{"formula": "Bi2GeMnS6", "sg": "R3", "xc": "r2SCAN meta-GGA", "remark": "not the ground state", "length of lattice vector a [Å]": 6.702, "cell parameter along the c axis [Å]": 17.54}
{"formula": "Ir2PtRh", "sg": "P4/mmm", "xc": "r2SCAN meta-GGA", "length of lattice vector a [Å]": 3.856, "cell parameter along the c axis [Å]": 3.854}
{"formula": "CuAu-I-type MnPd", "case": "substitutional vanadium impurity at the palladium site, substitution level 1/16", "xc": "r2SCAN meta-GGA", "length of lattice vector a [Å]": 2.902, "cell parameter along the c axis [Å]": 3.544, "average bond length at the dopant site (12 nearest neighbors) [Å]": 2.788, "relative change in volume per atom [%]": 0.299}
{"formula": "O8Rb", "sg": "C2/m", "xc": "GGA-PBEsol", "length of lattice vector a [Å]": 9.439, "b-axis length [Å]": 5.401, "cell parameter along the c axis [Å]": 6.582}
{"formula": "GeS5Sc5", "sg": "C2/m", "case": "substitutional chlorine impurity at the sulfur site (Cl_S) (site 2 of 3), substitution level 1/20", "xc": "r2SCAN meta-GGA", "length of lattice vector a [Å]": 11.77, "b-axis length [Å]": 5.263, "cell parameter along the c axis [Å]": 7.431, "average bond length at the dopant site (5 nearest neighbors) [Å]": 2.741, "relative change in volume per atom [%]": 0.193}
{"formula": "ordered Sn0.125Ge0.875", "sg": "R3", "case": "substitutional indium impurity at the germanium site (In_Ge) (site 1 of 3), substitution level 1/28", "xc": "r2SCAN meta-GGA", "length of lattice vector a [Å]": 10.12, "cell parameter along the c axis [Å]": 6.094, "average bond length at the dopant site (4 nearest neighbors) [Å]": 2.694, "relative change in volume per atom [%]": 1.040}
{"formula": "ε-indium(II) selenide", "sg": "P-6m2", "experiment": "a = 4.005, c = 16.64 Å (X-ray diffraction)", "xc": "r2SCAN+D3(BJ)", "length of lattice vector a [Å]": 4.023, "cell parameter along the c axis [Å]": 16.87}
{"formula": "AgAuMg2", "sg": "P4/mmm", "case": "substitutional calcium impurity at the magnesium site (Ca_Mg), substitution level 1/16", "xc": "r2SCAN meta-GGA", "length of lattice vector a [Å]": 4.637, "cell parameter along the c axis [Å]": 3.369, "average bond length at the dopant site (8 nearest neighbors) [Å]": 2.974, "relative change in volume per atom [%]": 2.281}
{"formula": "TiTa3Mo4", "sg": "P4/mmm", "case": "Zr substituting for Ta (site 2 of 3), 1 in 12", "xc": "r2SCAN meta-GGA", "length of lattice vector a [Å]": 4.537, "cell parameter along the c axis [Å]": 6.422, "average bond length at the dopant site (8 nearest neighbors) [Å]": 2.814, "relative change in volume per atom [%]": 0.671}
{"formula": "ordered Cd0.375Zn0.625Te", "sg": "Pmm2", "case": "substitutional bismuth impurity at the tellurium site (Bi_Te) (site 5 of 6), substitution level 1/16", "xc": "r2SCAN meta-GGA", "length of lattice vector a [Å]": 4.374, "b-axis length [Å]": 8.957, "cell parameter along the c axis [Å]": 12.70, "average bond length at the dopant site (4 nearest neighbors) [Å]": 2.756, "relative change in volume per atom [%]": 0.238}
{"formula": "hexagonal GST147", "sg": "P-3m1", "experiment": "a = 4.21, c = 23.65 Å (hexagonal)", "xc": "r2SCAN+rVV10", "length of lattice vector a [Å]": 4.277, "cell parameter along the c axis [Å]": 24.06}
{"formula": "Ga7AlAs2Sb6", "sg": "Cm", "xc": "r2SCAN meta-GGA", "length of lattice vector a [Å]": 14.76, "b-axis length [Å]": 8.522, "cell parameter along the c axis [Å]": 7.364}
{"formula": "CFO3Tl3", "sg": "P63/m", "case": "substitutional silicon impurity at the carbon site (Si_C), substitution level 1/4", "xc": "r2SCAN meta-GGA", "length of lattice vector a [Å]": 7.598, "cell parameter along the c axis [Å]": 6.019, "average bond length at the dopant site (3 nearest neighbors) [Å]": 1.571, "relative change in volume per atom [%]": 2.337}
{"formula": "Al2Te5", "sg": "C2/m", "case": "substitutional indium impurity at the aluminum site (In_Al), substitution level 1/10", "xc": "r2SCAN+D3(BJ)", "length of lattice vector a [Å]": 13.72, "b-axis length [Å]": 4.178, "cell parameter along the c axis [Å]": 9.969, "average bond length at the dopant site (4 nearest neighbors) [Å]": 2.819, "relative change in volume per atom [%]": 0.806}
{"formula": "Mg3Y3CuGe2", "sg": "P-62m", "xc": "r2SCAN meta-GGA", "length of lattice vector a [Å]": 7.220, "cell parameter along the c axis [Å]": 4.282, "crystallographic density D_x [g/cm3]": 4.711, "⟨d_NN⟩ [Å]": 2.844, "minimum distance between any two atoms [Å]": 2.758}
{"formula": "Ca2GeO4", "sg": "Fddd", "case": "Ga substituting for Ge, 1 in 6", "xc": "r2SCAN meta-GGA", "length of lattice vector a [Å]": 6.304, "b-axis length [Å]": 10.18, "cell parameter along the c axis [Å]": 12.21, "average bond length at the dopant site (4 nearest neighbors) [Å]": 1.837, "relative change in volume per atom [%]": 0.391}
{"formula": "Co3Ni2Ru3", "sg": "Pmm2", "xc": "GGA-PBEsol", "length of lattice vector a [Å]": 4.094, "b-axis length [Å]": 5.116, "cell parameter along the c axis [Å]": 4.423, "crystallographic density D_x [g/cm3]": 10.71, "⟨d_NN⟩ [Å]": 2.493, "mean separation ⟨d⟩ between nickel and its 12 closest neighbors [Å]": 2.538}
{"formula": "Al4CN3Zr8", "sg": "P-3m1", "case": "substitutional lead impurity at the aluminum site (Pb_Al) (site 2 of 2), substitution level 1/12", "xc": "r2SCAN meta-GGA", "length of lattice vector a [Å]": 3.269, "cell parameter along the c axis [Å]": 28.96, "average bond length at the dopant site (12 nearest neighbors) [Å]": 3.159, "relative change in volume per atom [%]": 0.653}
{"formula": "N3Sc2Y", "sg": "Pmmn", "case": "substitutional carbon impurity at the nitrogen site (C_N) (next to 4 Sc and 2 Y), C doping level: 8.33%", "xc": "r2SCAN meta-GGA", "length of lattice vector a [Å]": 3.273, "b-axis length [Å]": 4.682, "cell parameter along the c axis [Å]": 9.877, "average bond length at the dopant site (6 nearest neighbors) [Å]": 2.347, "relative change in volume per atom [%]": 1.009}
{"formula": "Ag3Mg2Sc3", "sg": "P-1", "xc": "r2SCAN meta-GGA", "length of lattice vector a [Å]": 3.374, "b-axis length [Å]": 4.925, "cell parameter along the c axis [Å]": 10.32}
{"formula": "GeMn2", "sg": "P63/mmc", "case": "substitutional silver impurity at the manganese site (Ag_Mn) (11-fold site), Ag doping level: 8.33%", "xc": "r2SCAN meta-GGA", "length of lattice vector a [Å]": 4.327, "cell parameter along the c axis [Å]": 5.396, "average bond length at the dopant site (11 nearest neighbors) [Å]": 2.780, "relative change in volume per atom [%]": 6.189}
{"formula": "magnesium aluminium oxide spinel", "case": "substitutional tin impurity at the magnesium site (Sn_Mg), substitution level 1/8", "xc": "HSE06 hybrid DFT", "length of lattice vector a [Å]": 8.149, "average bond length at the dopant site (4 nearest neighbors) [Å]": 2.158, "relative change in volume per atom [%]": 2.651}
{"formula": "Br2Li5N", "sg": "Immm", "experiment": "a = 6.024, b = 11.796, c = 3.907 Å (powder X-ray diffraction, on the paper's own axes)", "xc": "r2SCAN meta-GGA", "length of lattice vector a [Å]": 3.891, "b-axis length [Å]": 6.019, "cell parameter along the c axis [Å]": 11.73}
{"formula": "Cd3Zn3S4Te2", "sg": "P3m1", "xc": "HSE06 hybrid DFT", "length of lattice vector a [Å]": 4.173, "cell parameter along the c axis [Å]": 20.41}
{"formula": "RaAg2SnSe4", "sg": "I222", "xc": "HSE06 hybrid DFT", "length of lattice vector a [Å]": 7.107, "b-axis length [Å]": 7.779, "cell parameter along the c axis [Å]": 8.675, "crystallographic density D_x [g/cm3]": 6.068, "⟨d_NN⟩ [Å]": 2.666, "minimum distance between any two atoms [Å]": 2.536}
{"formula": "wolframite-type nickel(II) molybdate", "sg": "P2/c", "case": "substitutional bismuth impurity at the nickel site (Bi_Ni), substitution level 1/4", "xc": "r2SCAN meta-GGA", "remark": "not the ground state", "length of lattice vector a [Å]": 4.747, "b-axis length [Å]": 5.700, "cell parameter along the c axis [Å]": 5.007, "average bond length at the dopant site (6 nearest neighbors) [Å]": 2.282, "relative change in volume per atom [%]": 7.611}
{"formula": "Fe2Pt3Al", "sg": "Cmmm", "xc": "GGA-PBEsol", "length of lattice vector a [Å]": 3.883, "b-axis length [Å]": 11.67, "cell parameter along the c axis [Å]": 7.246}
{"formula": "Si5CGe4", "sg": "I-4", "xc": "r2SCAN meta-GGA", "length of lattice vector a [Å]": 8.347, "cell parameter along the c axis [Å]": 5.304}
{"formula": "KNa2O3PS", "sg": "Cm", "xc": "HSE06 hybrid DFT", "length of lattice vector a [Å]": 7.747, "b-axis length [Å]": 7.996, "cell parameter along the c axis [Å]": 5.492}
{"formula": "AgCs2NbS4", "sg": "Fddd", "experiment": "a = 5.947, b = 14.09, c = 24.605 Å (diffraction, on the paper's own axes)", "xc": "HSE06 hybrid DFT", "length of lattice vector a [Å]": 5.996, "b-axis length [Å]": 14.44, "cell parameter along the c axis [Å]": 25.05, "crystallographic density D_x [g/cm3]": 3.644, "⟨d_NN⟩ [Å]": 2.648, "mean separation ⟨d⟩ between silver and its 4 closest neighbors [Å]": 2.557}
{"formula": "La2OSeF2", "sg": "R-3m", "case": "Bi substituting for Se, 16.7% Bi", "xc": "r2SCAN meta-GGA", "length of lattice vector a [Å]": 4.156, "cell parameter along the c axis [Å]": 45.48, "average bond length at the dopant site (13 nearest neighbors) [Å]": 3.432, "relative change in volume per atom [%]": 2.196}
{"formula": "ordered Mg0.25Cd0.75Te", "sg": "P-43m", "case": "substitutional gold impurity at the cadmium site (Au_Cd), substitution level 1/12", "xc": "r2SCAN meta-GGA", "length of lattice vector a [Å]": 6.511, "average bond length at the dopant site (4 nearest neighbors) [Å]": 2.742, "relative change in volume per atom [%]": -1.030}